Calculated properties

orthorhombic ruthenium ditelluride
functional: r2SCAN+rVV10
ΔE_f: -0.41 eV per atom
lab value: RuTe2 (Pa-3): formation enthalpy = -121.1 kJ/mol (powder, 298.15 K, Knudsen effusion mass spectrometry at 860-1030 K)

monoclinic B2O4Ra (C2/m, No. 12)
functional: r2SCAN+rVV10
shear modulus: 36 GPa
E-modulus: 95 GPa

triclinic Bi4O7(1 1 0) surface (P-1, No. 2), slab: large
functional: the study of adsorption in HSE06 (starting from r2SCAN's structures)
HSE06 adsorption energy of H: -1.19 eV

cubic Ba2HfO6Ti (Fm-3m, No. 225)
functional: r2SCAN+U
ρ_calc: 7.28 g cm⁻³
energy relative to competing phases: 1 meV atom⁻¹

orthorhombic neodymium gallate
functional: r²SCAN
remark: without LO-TO splitting
maximum zone-center phonon frequency (no LO-TO splitting): 687 cm-1

triclinic AsBrLa4Sc4Se10(0 1 -1) surface (P1, No. 1)
functional: r²SCAN
surface formation energy: 0.57 J/m2

tetragonal CoFNdSi (P4/nmm, No. 129)
functional: r²SCAN
remark: 4f moments left out
magnetic moment: 0.00 μB per atom

hexagonal Ge2Hf4N3 (P63/mmc, No. 194)
functional: r²SCAN
incompressibility: 183 GPa

tetragonal Cu5InNi12Te2Zn5(0 0 1) surface (P4/mmm, No. 123), NSP calculation
functional: r²SCAN
work function φ: 3.72 eV

Rh2PtGe3 (Pnma), (301) surface
functional: r²SCAN
surface formation energy: 1.60 J/m2

tetragonal CuGe3Hf2Te (P4/nmm, No. 129)
functional: r2SCAN+rVV10
ρ_calc: 9.69 g cm⁻³
energy relative to competing phases: 4 meV atom⁻¹
atomisation energy per atom: 5.18 eV per atom
electronic DOS g(E_F): 0.37 per eV per atom

FeSi-type ruthenium monosilicide (P213, No. 198)
functional: r²SCAN
minimum anti-site pair energy: 2.69 eV

tetragonal Cr2F12Mg3 (P-421m, No. 113)
functional: r²SCAN
ρ_calc: 3.49 g cm⁻³
energy relative to competing phases: 28 meV atom⁻¹
atomisation energy per atom: 4.80 eV per atom

trigonal Al2CuLiO4(0001) surface (P-3m1, No. 164)
functional: r²SCAN
surface formation energy: 1.30 J/m2

orthorhombic Li3Nb2O6V (Cmcm, No. 63)
functional: r²SCAN
shear modulus: 115 GPa
E-modulus: 280 GPa

orthorhombic AsCLa3(1 0 2) surface (Pnma, No. 62)
functional: r²SCAN
work function φ: 2.81 eV

monoclinic Co8Pt3 (C2/m, No. 12)
functional: r²SCAN
ρ_calc: 13.06 g cm⁻³
energy relative to competing phases: 54 meV atom⁻¹
atomisation energy per atom: 5.05 eV per atom
electronic DOS g(E_F): 0.79 per eV per atom

tetragonal BCo4P3Pt20(1 0 0) surface (P4/mmm, No. 123), slab: large
functional: r²SCAN
r2SCAN-calculated adsorption energy E_ads for H2O: -0.58 eV
r2SCAN-calculated adsorption energy E_ads for NH3: -1.05 eV
r²SCAN relative adsorption energy ΔΔE_ads(H2O − NH3): 0.47 eV

PdO2 (Pnma)
functional: r2SCAN+rVV10
volume: 11.0 A^3/atom

orthorhombic Ni13Ru2Y3(3 1 1) surface (Cmmm, No. 65)
functional: r²SCAN
surface formation energy: 2.14 J/m2

orthorhombic K2S3Ti (Cmcm, No. 63)
functional: r2SCAN+rVV10
volume: 25.9 A^3/atom

PtGa5Al3O14 (P1)
functional: r²SCAN
magnetic moment: 0.00 μB per atom

Mg2In2N3 (P-3m1)
functional: r²SCAN
ρ_calc: 5.55 g cm⁻³
atomisation energy per atom: 3.65 eV per atom

trigonal KO6PaY2 (P-3m1, No. 164)
functional: r2SCAN+rVV10
area-weighted mean surface energy from the Wulff construction: 0.82 J/m2
area fraction of the dominant facet family in the Wulff shape: 73 %
particle flatness (Wulff model): 1.16
degree of elongation of the equilibrium particle shape: 1
sphericity of the equilibrium crystal shape: 0.85
formation energy ΔE_f for a 5 nm crystallite: -3.499 eV per atom

Hf5Ru8Pt15B4 (P-6m2)
functional: r²SCAN
volume: 14.3 A^3/atom

trigonal Co3Fe2Ga (P-3m1, No. 164)
functional: r²SCAN
ρ_calc: 8.68 g cm⁻³
energy relative to competing phases: 5 meV atom⁻¹
atomisation energy per atom: 4.64 eV per atom
electronic DOS g(E_F): 0.19 per eV per atom

cubic Al5La3O12(1 1 0) surface (Ia-3d, No. 230)
functional: r²SCAN
surface formation energy: 1.27 J/m2

tetragonal BaInKPtTe4 (I4/mcm, No. 140)
functional: the study of doping limits (r2SCAN, against HSE06's band edges)
p-type doping limit relative to the valence band maximum: 0.56 eV
n-type Fermi-level limit below E_C: 0.84 eV

rhombohedral CoI2SiY2 (R3m, No. 160)
functional: r²SCAN
shear modulus: 13 GPa
E-modulus: 33 GPa

brannerite-type copper metavanadate(1 1 -2) surface (C2/m, No. 12)
functional: r2SCAN+U+rVV10
surface formation energy: 1.13 J/m2

PaCo4In (F-43m)
functional: r²SCAN
largest local moment: 1.34 Bohr magnetons
μ_0M: 0.54 T
magnitude of the spin polarisation of the Fermi-level density of states: 39 %

orthorhombic N14Re7Zr2 (Ama2, No. 40)
functional: r²SCAN
magnetic moment: 0.00 μB per atom